Computed values

Formula & Space group & System & observed & Functional & Result \\
\hline
carbon & I4$_{1}$/amd, No. 141 & $\mathrm{O_{C}}$, doped at 1 in 32, biaxially strained by -1% in the (001) plane & undoped C (diamond, Fd-3m): band gap 5.47 eV & GFN1-xTB (tight binding) & calculated largest eigenvalue gap in the neighborhood of the Fermi level 2.693 eV; calculated gap between the highest occupied and lowest unoccupied levels 1.110 eV \\
ordered Cs$_{1.5}$K$_{0.5}$PdCl$_{4}$ & Fmmm, No. 69 & - & - & PET-OMAD-S (machine-learned potential) & mean atomic volume 34.2 Å^3/atom \\